Calculated properties

At the r²SCAN shifted to the HSE06 gap + SOC level, monoclinic BiAsN (#8) shows a long-wavelength limit of the optical refractive index n_∞ of 3.55, an electronic contribution to the dielectric constant of 12.6, an index of refraction at 589 nm of 3.90, a long-wavelength refractive-index anisotropy of 1.019, a birefringence at a wavelength of 589 nm of 1.237 and an E_onset (direct absorption, α = 1/μm) of 0.73 eV. At the r²SCAN shifted to the HSE06 gap level, triclinic LiMoS2 (#2) shows a long-wavelength limit of the optical refractive index n_∞ of 3.44, an electronic contribution to the dielectric constant of 11.8, an index of refraction at 589 nm of 4.48, a long-wavelength refractive-index anisotropy of 0.930, a birefringence at a wavelength of 589 nm of 2.459 and an E_onset (direct absorption, α = 1/μm) of 1.68 eV. According to r²SCAN+rVV10 shifted to the HSE06 gap, Cs3LaNd2Se6 (C2/m) has a long-wavelength limit of the optical refractive index n_∞ of 2.27, an electronic contribution to the dielectric constant of 5.14, an index of refraction at 589 nm of 2.42, a long-wavelength refractive-index anisotropy of 0.090, a birefringence at a wavelength of 589 nm of 0.126 and a V_d of 9.8. At the r²SCAN shifted to the HSE06 gap level, langbeinite-type Rb2Cd2(SO4)3 shows a long-wavelength limit of the optical refractive index n_∞ of 1.61, an electronic contribution to the dielectric constant of 2.59, an index of refraction at 589 nm of 1.62, a V_d of 74, an E_onset (direct absorption, α = 1/μm) of 6.82 eV and a calculated absorption threshold measured from the band-gap energy of 0.83 eV. In the lab, it shows a refractive index of 1.59 (powder, at 589 nm, grain immersion). According to r²SCAN+rVV10 shifted to the HSE06 gap, C10H9F2N3O (P-1) has a long-wavelength limit of the optical refractive index n_∞ of 1.72, an electronic contribution to the dielectric constant of 2.95, an index of refraction at 589 nm of 1.76, a long-wavelength refractive-index anisotropy of 0.391, a birefringence at a wavelength of 589 nm of 0.447 and a V_d of 24. At the r²SCAN shifted to the HSE06 gap level, monoclinic CaTiSi2O7 (#5) shows a long-wavelength limit of the optical refractive index n_∞ of 1.84, an electronic contribution to the dielectric constant of 3.39, an index of refraction at 589 nm of 1.88, a long-wavelength refractive-index anisotropy of 0.047, a birefringence at a wavelength of 589 nm of 0.051 and a V_d of 32. According to r²SCAN shifted to the HSE06 gap, tetragonal CaCd4O5 (#87) has a long-wavelength limit of the optical refractive index n_∞ of 2.16, an electronic contribution to the dielectric constant of 4.69, an index of refraction at 589 nm of 2.28, a long-wavelength refractive-index anisotropy of 0.000, a birefringence at a wavelength of 589 nm of 0.001 and an E_onset (direct absorption, α = 1/μm) of 2.67 eV. According to r²SCAN shifted to the HSE06 gap, Na3Li5Br8 (R-3m) has a long-wavelength limit of the optical refractive index n_∞ of 1.76, an electronic contribution to the dielectric constant of 3.10, an index of refraction at 589 nm of 1.79, a long-wavelength refractive-index anisotropy of 0.001, a birefringence at a wavelength of 589 nm of 0.001 and a V_d of 37. According to r²SCAN shifted to the HSE06 gap, NZP-type CsHf2(PO4)3 has a long-wavelength limit of the optical refractive index n_∞ of 1.67, an electronic contribution to the dielectric constant of 2.79, an index of refraction at 589 nm of 1.69, a long-wavelength refractive-index anisotropy of 0.026, a birefringence at a wavelength of 589 nm of 0.027 and a V_d of 60. At the r²SCAN+rVV10 shifted to the HSE06 gap level, monoclinic CsLa3CBr6 (#12) shows a long-wavelength limit of the optical refractive index n_∞ of 2.56, an electronic contribution to the dielectric constant of 6.53, an index of refraction at 589 nm of 2.02, a long-wavelength refractive-index anisotropy of 0.544, a birefringence at a wavelength of 589 nm of 0.734 and an E_onset (direct absorption, α = 1/μm) of 1.05 eV. At the r²SCAN+rVV10 shifted to the HSE06 gap level, trigonal CsPbInBr6 (#149) shows a long-wavelength limit of the optical refractive index n_∞ of 1.85, an electronic contribution to the dielectric constant of 3.41, an index of refraction at 589 nm of 1.90, a long-wavelength refractive-index anisotropy of 0.039, a birefringence at a wavelength of 589 nm of 0.046 and a V_d of 21. At the r²SCAN+rVV10 shifted to the HSE06 gap level, orthorhombic HfP2S6 (#43) shows a long-wavelength limit of the optical refractive index n_∞ of 2.30, an electronic contribution to the dielectric constant of 5.27, an index of refraction at 589 nm of 2.43, a long-wavelength refractive-index anisotropy of 0.199, a birefringence at a wavelength of 589 nm of 0.248 and a V_d of 12. According to r²SCAN+rVV10 shifted to the HSE06 gap, monoclinic K2SrBr2Cl2 (#12) has a long-wavelength limit of the optical refractive index n_∞ of 1.67, an electronic contribution to the dielectric constant of 2.78, an index of refraction at 589 nm of 1.69, a long-wavelength refractive-index anisotropy of 0.024, a birefringence at a wavelength of 589 nm of 0.025 and a V_d of 41. According to r²SCAN+rVV10 shifted to the HSE06 gap, monoclinic K3BP2 (#15) has a long-wavelength limit of the optical refractive index n_∞ of 2.15, an electronic contribution to the dielectric constant of 4.62, an index of refraction at 589 nm of 2.38, a long-wavelength refractive-index anisotropy of 0.637, a birefringence at a wavelength of 589 nm of 0.964 and an E_onset (direct absorption, α = 1/μm) of 2.85 eV. According to r²SCAN shifted to the HSE06 gap, tetragonal Mn2HfS4 (#91) has a long-wavelength limit of the optical refractive index n_∞ of 2.65, an electronic contribution to the dielectric constant of 7.02, an index of refraction at 589 nm of 2.94, a long-wavelength refractive-index anisotropy of 0.010, a birefringence at a wavelength of 589 nm of 0.018 and an E_onset (direct absorption, α = 1/μm) of 2.13 eV. According to r²SCAN+U+rVV10 shifted to the HSE06 gap, tetragonal Tl2VBr4F2 (#139) has a long-wavelength limit of the optical refractive index n_∞ of 2.15, an electronic contribution to the dielectric constant of 4.61, an index of refraction at 589 nm of 2.29, a long-wavelength refractive-index anisotropy of 0.094, a birefringence at a wavelength of 589 nm of 0.138 and an E_onset (direct absorption, α = 1/μm) of 2.27 eV. At the r²SCAN+rVV10 shifted to the HSE06 gap level, monoclinic Li2ScNpCl8 (#10) shows a long-wavelength limit of the optical refractive index n_∞ of 1.82, an electronic contribution to the dielectric constant of 3.30, an index of refraction at 589 nm of 1.87, a long-wavelength refractive-index anisotropy of 0.104, a birefringence at a wavelength of 589 nm of 0.162 and an E_onset (direct absorption, α = 1/μm) of 2.93 eV. At the r²SCAN shifted to the HSE06 gap + SOC level, cubic NaAt (sodium astatide) (#225) shows a long-wavelength limit of the optical refractive index n_∞ of 2.02, an electronic contribution to the dielectric constant of 4.10, an index of refraction at 589 nm of 2.15, an E_onset (direct absorption, α = 1/μm) of 2.54 eV, a calculated absorption threshold measured from the band-gap energy of 0.03 eV and an E_onset (direct absorption, α = 10/μm) of 3.94 eV. According to r²SCAN shifted to the HSE06 gap, monoclinic Ag2OF2 (#12) has a long-wavelength limit of the optical refractive index n_∞ of 2.09, an electronic contribution to the dielectric constant of 4.35, an index of refraction at 589 nm of 3.02, a long-wavelength refractive-index anisotropy of 0.519, a birefringence at a wavelength of 589 nm of 2.307 and an E_onset (direct absorption, α = 1/μm) of 1.79 eV. At the r²SCAN+rVV10 shifted to the HSE06 gap level, orthorhombic C6H5AgN2S (#19) shows a long-wavelength limit of the optical refractive index n_∞ of 1.85, an electronic contribution to the dielectric constant of 3.40, an index of refraction at 589 nm of 1.90, a long-wavelength refractive-index anisotropy of 0.362, a birefringence at a wavelength of 589 nm of 0.403 and a V_d of 23. At the r²SCAN shifted to the HSE06 gap level, trigonal Ca3Cu2Zn2As4 (#164) shows a long-wavelength limit of the optical refractive index n_∞ of 3.28, an electronic contribution to the dielectric constant of 10.7, an index of refraction at 589 nm of 3.94, a long-wavelength refractive-index anisotropy of 0.210, a birefringence at a wavelength of 589 nm of 0.306 and an E_onset (direct absorption, α = 1/μm) of 1.74 eV. At the r²SCAN shifted to the HSE06 gap level, CuTiTeO6 (C2/c) shows a long-wavelength limit of the optical refractive index n_∞ of 2.09, an electronic contribution to the dielectric constant of 4.37, an index of refraction at 589 nm of 2.15, a long-wavelength refractive-index anisotropy of 0.128, a birefringence at a wavelength of 589 nm of 0.128 and a V_d of 23. At the r²SCAN shifted to the HSE06 gap level, orthorhombic Sr2PtH6 (#64) shows a long-wavelength limit of the optical refractive index n_∞ of 2.73, an electronic contribution to the dielectric constant of 7.46, an index of refraction at 589 nm of 4.70, a long-wavelength refractive-index anisotropy of 0.817, a birefringence at a wavelength of 589 nm of 3.275 and an E_onset (direct absorption, α = 1/μm) of 2.11 eV. At the r²SCAN+rVV10 shifted to the HSE06 gap level, monoclinic CeIBr3 (#12) shows a long-wavelength limit of the optical refractive index n_∞ of 2.38, an electronic contribution to the dielectric constant of 5.68, an index of refraction at 589 nm of 2.63, a long-wavelength refractive-index anisotropy of 0.217, a birefringence at a wavelength of 589 nm of 0.979 and an E_onset (direct absorption, α = 1/μm) of 1.66 eV. At the r²SCAN shifted to the HSE06 gap level, tetragonal ordered MgTe0.5Se0.5 (#123) shows a long-wavelength limit of the optical refractive index n_∞ of 2.60, an electronic contribution to the dielectric constant of 6.77, an index of refraction at 589 nm of 2.79, a long-wavelength refractive-index anisotropy of 0.003, a birefringence at a wavelength of 589 nm of 0.005 and an E_onset (direct absorption, α = 1/μm) of 3.25 eV. According to r²SCAN shifted to the HSE06 gap, NASICON-type sodium zirconium phosphate has a long-wavelength limit of the optical refractive index n_∞ of 1.65, an electronic contribution to the dielectric constant of 2.72, an index of refraction at 589 nm of 1.67, a long-wavelength refractive-index anisotropy of 0.012, a birefringence at a wavelength of 589 nm of 0.013 and a V_d of 49. At the r²SCAN shifted to the HSE06 gap level, monoclinic Pb2Te2O7 (#8) shows a long-wavelength limit of the optical refractive index n_∞ of 2.10, an electronic contribution to the dielectric constant of 4.40, an index of refraction at 589 nm of 2.18, a long-wavelength refractive-index anisotropy of 0.066, a birefringence at a wavelength of 589 nm of 0.079 and a V_d of 18. According to r²SCAN shifted to the HSE06 gap, orthorhombic Li8Sb2Te (#71) has a long-wavelength limit of the optical refractive index n_∞ of 2.71, an electronic contribution to the dielectric constant of 7.35, an index of refraction at 589 nm of 3.08, a long-wavelength refractive-index anisotropy of 0.071, a birefringence at a wavelength of 589 nm of 0.209 and an E_onset (direct absorption, α = 1/μm) of 2.22 eV. According to r²SCAN+rVV10 shifted to the HSE06 gap, orthorhombic ordered Cs0.5Rb1.5Se (#26) has a long-wavelength limit of the optical refractive index n_∞ of 1.93, an electronic contribution to the dielectric constant of 3.74, an index of refraction at 589 nm of 2.04, a long-wavelength refractive-index anisotropy of 0.019, a birefringence at a wavelength of 589 nm of 0.026 and a V_d of 11. According to r²SCAN+U shifted to the HSE06 gap, LaCrGeO5 (Pbam) has a long-wavelength limit of the optical refractive index n_∞ of 1.99, an electronic contribution to the dielectric constant of 3.97, an index of refraction at 589 nm of 2.03, a long-wavelength refractive-index anisotropy of 0.055, a birefringence at a wavelength of 589 nm of 0.060 and a V_d of 41. At the r²SCAN+U shifted to the HSE06 gap level, rhombohedral Cu2Ti3Nb(PO4)6 (#146) shows a long-wavelength limit of the optical refractive index n_∞ of 2.10, an electronic contribution to the dielectric constant of 4.41, an index of refraction at 589 nm of 1.58, a long-wavelength refractive-index anisotropy of 0.467, a birefringence at a wavelength of 589 nm of 0.487 and an E_onset (direct absorption, α = 1/μm) of 1.18 eV. According to r²SCAN shifted to the HSE06 gap + SOC, FrScF4 (Cmcm) has a long-wavelength limit of the optical refractive index n_∞ of 1.49, an electronic contribution to the dielectric constant of 2.22, an index of refraction at 589 nm of 1.50, a long-wavelength refractive-index anisotropy of 0.032, a birefringence at a wavelength of 589 nm of 0.033 and a V_d of 78.